Calculated properties

## Hf₆Co₄Cu₅Au (space group Amm2), -2.4% uniaxial strain along [001], other dimensions held
r²SCAN results
average nearest-neighbour interatomic distance: 2.537 angstrom
shortest bond length from Hf to its first coordination sphere: 2.530 angstrom
distance from hafnium to the furthest atom in its first coordination sphere: 2.585 angstrom

## ZrNi₂Si₂ (space group I4/mmm)
r²SCAN results
lattice parameter a: 3.751 angstrom
c lattice constant: 9.642 angstrom
ρ: 6.484 g/cc
average nearest-neighbour interatomic distance: 2.381 angstrom
shortest bond length from Si to its first coordination sphere: 2.252 angstrom
distance from silicon to the furthest atom in its first coordination sphere: 2.327 angstrom
experiment: a = 3.75, c = 9.68 Å (diffraction)

## Al5PSb4 (space group I-4)
HSE results
formation energy from the elements: -0.4 eV atom⁻¹

## WAlO₄ (space group Imm2)
N12 results
remark: doubtful: it includes the strain energy of another functional's geometry
energy relative to the Cmmm ordering: 62.69 meV/atom